Calculations on gray selenium with DFT (LDA) yield a theoretical smallest direct gap of 0.914 eV. When Se (P3121) is measured, the smallest direct gap is 1.95 eV (at an unstated temperature).
Calculations on monoclinic AlGaO3 ((001) biaxial strain, ε = -1%) with HSE06@PBE yield a theoretical smallest direct gap of 5.556 eV. Experimentally, AlGaO3 (alloy, R-3c) has a band gap of 6.45 eV (film, XPS energy-loss onset).
With DFT-PBE, we obtain for GeSi3 (Pmn2_1, no. 31) a theoretical smallest direct gap of 0.626 eV.
With PBE0+D3(BJ)+SOC, we obtain for wurtzite indium phosphide a theoretical smallest direct gap of 2.166 eV. When InP (P63mc) is measured, the band gap is 1.42 eV (nanostructure, 300 K, photoluminescence).